Compound; Symmetry; Case; lab value; Method; Remark; Result
RuZrSr2O6; I4/m; +3.6% [100] uniaxial strain; -; SevenNet-0 (machine-learned potential); -; "E_strain 7.826 meV per atom; uniaxial stress (tension positive) 5.264 GPa"
WNb3O8; Immm; -0.5% [010] uniaxial strain; -; PET-OMat-S (machine-learned potential); -; volume per atom 12.3 Å³ per atom
rutile-type zirconium oxide; -; biaxially strained by -2.4% in the (100) plane; unstrained ZrO2 (P21/c): volume = 11.74 Å³/atom (diffraction); PBE; -; volume per atom 12.8 Å³ per atom
wolframite-type zinc tungstate; -; -1.5% [100] uniaxial strain; unstrained ZnWO4 (P2/c): volume = 11.03 Å³/atom (diffraction); PBEsol; -; volume per atom 10.9 Å³ per atom
AgNa5F6; P2/m; -; -; PBE; -; volume per atom 13.5 Å³ per atom
BeLiAs; P4/nmm; -; -; PBEsol+D3(BJ); without LO-TO splitting; maximum zone-center phonon frequency (no LO-TO splitting) 586 cm^-1
BiCa4As; I4mm; -; -; MACE-MPA-0 (machine-learned potential); -; formation energy -0.82 eV per atom
Ga6P2AsSb3; Pmm2; in the In6P2AsSb3 lattice; -; PBE0; doubtful: the k-mesh, or the interpolation on it, may be too coarse; calculated energy band gap 0.66 eV
YTaO4; Pmn21; -; YTaO4 (C2/c): band gap = 5.0 eV (transmittance); PBE0@PBE; -; calculated minimum direct band gap 6.960 eV
ordered W0.25Mo0.75Se0.25Te1.75; P3m1; -3% [11-20] uniaxial strain; -; rev-vdW-DF2; -; "lattice parameter a 3.495 Å; unit-cell edge length c 28.05 Å; D_calc 8.231 g cm⁻³; mean NN distance 2.689 Å; shortest W–X distance (X in the first shell) 2.719 Å; maximum distance from W to its first-shell neighbors 2.740 Å"
ordered CuIn0.5Al0.5O2; P-3m1; -; -; r2SCAN; doubtful; orientationally averaged effective hole mass (harmonic average) 3.375 m0
GeBi2Te4; I-4m2; -; GeBi2Te4 (R-3m): volume = 29.61 Å³/atom (diffraction); SevenNet-0 (machine-learned potential); -; volume per atom 34.5 Å³ per atom
AlB3N3P; Pmm2; -; -; PBE+D3(BJ); without LO-TO splitting; maximum zone-center phonon frequency (no LO-TO splitting) 1267 cm^-1
MgAl2O4 spinel; Fd-3m; at 1.5 GPa; -; HSE06@PBE; -; calculated energy band gap 7.16 eV
AgSbSe2; P3m1; at 2 GPa; -; PBEsol; -; volume change -4.404 %
Cr3FeO6; R3; -; -; PBEsol+U; doubtful; orientationally averaged effective hole mass (harmonic average) 3.190 m0
V2Se5; I4/mmm; at 1.5 GPa; -; LDA; -; calculated energy band gap 0.00 eV
Ga6Se5S; -; nanosheet; -; PBE0@PBE; doubtful; ionization potential 6.78 eV
Sb2AlP3; P-6m2; -; -; PBE; -; volume per atom 25.4 Å³ per atom
Al7Ni3; Im-3m; -; -; MACE-MPA-0 (machine-learned potential); -; volume per atom 14.7 Å³ per atom
NiPS3; C2/m; +1% biaxial strain in the (001) plane, other dimensions held; unstrained NiPS3 (monoclinic layered honeycomb, C2/m): ordered moment = 1.05 μB (for Ni, quoted from earlier experiment); LDA; -; "largest local spin magnetic moment μ_spin 0.934 μB; E_strain 2.293 meV per atom; average in-plane stress (tensile positive) 2.118 GPa"
Ga6N5P; P3m1; -; -; PET-MAD-S 1.6 (machine-learned potential); -; volume per atom 12.6 Å³ per atom
LiPt2CuO6; R32; -; -; PBE; -; spin polarization ratio near the Fermi energy -20.19 %
bismuth iodide (BiI3); -; nanosheet; -; PBE; -; EA 4.02 eV
FeCo; R-3m; -; FeCo (Pm-3m): ordered moment = 2.8 μB (for Fe, ordered alloy, approximate, neutron diffraction and magnetization); RPBE; -; "density of electronic states g(E) within roughly 0.4 eV on either side of the Fermi level 1.111 states/eV per atom; spin polarization ratio near the Fermi energy -42.85 %; largest local spin magnetic moment μ_spin 2.489 μB"
rock-salt hafnium mononitride; -; -; -; PBEsol; without LO-TO splitting; maximum zone-center phonon frequency (no LO-TO splitting) 503 cm^-1
AlPtNb6; P-4m2; -; -; PBEsol; -; density of electronic states g(E) within roughly 0.4 eV on either side of the Fermi level 0.995 states/eV per atom
LiMg7; P-6m2; -; -; PBE+D4; -; volume per atom 22.1 Å³ per atom
γ-CuTi-type AgZr; -; -; -; PBE; -; "density of electronic states g(E) within roughly 0.2 eV on either side of the Fermi level 0.562 states/eV per atom; mean carrier speed at the Fermi energy 4.771 10⁵ m/s"
VInBa2O6; P4/mmm; -; -; PBE; -; "lattice parameter a 4.127 Å; unit-cell edge length c 8.306 Å; D_calc 6.296 g cm⁻³; mean NN distance 2.158 Å"
Mo2W; P-3m1; biaxially strained by +1% in the (0001) plane; -; PET-MAD-S 1.6 (machine-learned potential); -; softest optical mode frequency at q = 0 (negative if unstable) 156.9 cm^-1
strontium titanium oxide (SrTiO3); P4mm; -; "SrTiO3 (Pm-3m): refractive index = 2.417 (at 580 nm); SrTiO3 (perovskite, Pm-3m): electronic permittivity = 5.2; SrTiO3 (phase not stated): size of the birefringence = 0.0024 (single crystal, fully 18O-substituted, approximate low-temperature maximum, under 1.40 kV/cm along [110], rotating analyzer)"; PBEsol; -; "softest optical mode frequency at q = 0 (negative if unstable) -32.72 cm^-1; average high-frequency dielectric constant 6.261; long-wavelength refractive index n∞ averaged over polarisation directions 2.502; optical anisotropy Δn (ne − no) -0.032"